DFT results

compound & space group & system & observed & theory & remark & result \\
\hline
Hf3ZrTiN5 & Imm2, no. 44 & (001) biaxial strain, ε = -0.75% & - & r2SCAN & - & atomic volume 11 Å³ per atom \\
GaAl2AsSb2 & Pm, no. 6 & - & - & PET-OMat-S (machine-learned potential) & without LO-TO splitting & maximum zone-center phonon frequency (no LO-TO splitting) 336 1/cm \\
CeCuZn & Imm2 & - & - & LDA & - & N(E) within ~0.2 eV of EF 2.101 states/eV per atom; spin polarisation in the vicinity of the Fermi level 44.52 %; maximum site-projected spin moment 0.394 μB \\
SrCaCu2O4 & I4/mmm & -1% biaxial strain in the (001) plane & - & PW91 & - & calculated energy gap 0.0 eV \\
La2ScGaO6 & P-6m2, no. 187 & - & - & SevenNet-0 (machine-learned potential) & - & elastic stiffness constant C44 74.91 GPa; polycrystalline Poisson's ratio ν (Hill average) 0.350; isotropic aggregate VP 6.110 km s⁻¹; polycrystalline shear wave velocity 2.931 km s⁻¹; elastic Debye temperature θD 399.1 K \\
SnSi3C4 & Amm2 & - & - & GFN1-xTB (tight binding) & - & calculated energy gap 1.6 eV \\
hexagonal niobium diboride & - & (0001) biaxial strain, ε = -1.2% & - & vdW-DF-cx & - & N(E) within ~0.2 eV of EF 0.335 states/eV per atom; average Fermi velocity 8.448 10⁵ m/s \\
hexagonal La2O3 & P-3m1 & -2% biaxial strain in the (0001) plane & La2O3 (C-form, Ia-3): optical gap = 5.6 eV (film, onset of strong absorption, UV absorption edge) & HSE06@PBE & - & calculated lowest direct bandgap 5.817 eV \\
InGa4P2Sb3 & R3m, no. 160 & (0001) biaxial strain, ε = +0.75% & - & PET-OMat-S (machine-learned potential) & - & strain energy per atom 1.149 meV atom⁻¹; mean in-plane stress (negative in compression) 0.864 GPa \\
TiTaN & Cmmm, no. 65 & - & - & PBEsol & - & N(E) within ~0.2 eV of EF 0.551 states/eV per atom \\
GeGa2Te4 & I-4m2 & - & - & PET-OMat-S (machine-learned potential) & - & lowest optical-branch frequency at the BZ center (negative for an imaginary mode) -96.01 1/cm \\
WZrSe2Te2 & P3m1, no. 156 & in the unit cell of WMoSe2Te2 & - & vdW-DF2 & - & calculated energy gap 0.0 eV \\
rocksalt tin arsenide & Fm-3m, no. 225 & sheared by +1.2% between the [110] and [001] axes & - & LDA (VWN) & doubtful & N(E) within ~0.2 eV of EF 0.332 states/eV per atom \\
ZnGe3O7 & C2, no. 5 & - & - & MACE-MPA-0+D3(BJ) (machine-learned potential) & without LO-TO splitting & maximum zone-center phonon frequency (no LO-TO splitting) 846 1/cm \\
T′-praseodymium cuprate & I4/mmm, no. 139 & P = 10 GPa & Pr2CuO4 (I4/mmm) at ambient pressure: volume = 13.69 Å³/atom (diffraction) & PET-OMat-S (machine-learned potential) & - & atomic volume 13 Å³ per atom \\
Ga3AlAs4 & Cm, no. 8 & (010) biaxial strain, ε = -3% & Ga0.75Al0.25As (alloy, F-43m): band gap = 1.81 eV (film, 300 K, direct, reflectivity) & HSE06@PBE & - & calculated energy gap 1.2 eV \\
SiGe & P21/m & +1% biaxial strain in the (001) plane & Si0.5Ge0.5 (alloy, amorphous): optical gap = 1.45 eV (film, hydrogenated a-Si,Ge:H, about 50 at.% Ge, glow discharge, Tauc plot) & HSE06 & - & calculated energy gap 1.1 eV \\
LuGa3O6 & Cm, no. 8 & - & - & HSE06@PBE & - & calculated lowest direct bandgap 4.087 eV \\
ScTaP2 & P-3m1, no. 164 & (0001) biaxial strain, ε = +3% & - & PBE & - & N(E) within ~0.2 eV of EF 0.334 states/eV per atom \\
Mg4GeSiO8 & P3m1, no. 156 & - & - & rigid-ion Morse (force field) & - & Hill shear modulus 49.31 GPa; E_VRH 128.6 GPa; elastic stiffness constant C11 145.7 GPa; elastic stiffness constant C12 80.88 GPa; elastic stiffness constant C13 64.83 GPa; elastic stiffness constant C33 311.9 GPa \\
germanium disulfide (GeS2) & I-42d, no. 122 & - & - & PBE & - & lowest optical-branch frequency at the BZ center (negative for an imaginary mode) 88.19 1/cm \\
Cd3PbTe4 & Amm2, no. 38 & - & - & PBEsol & doubtful: the gap is so narrow that the bands may be crossed or inverted & calculated energy gap 0.1 eV \\
Re2S2SeTe & P3m1 & - & - & HSE06 & - & calculated energy gap 0.0 eV \\
BaSrHf2O6 & Amm2, no. 38 & - & - & WC & - & average electron effective mass 0.45 m_e \\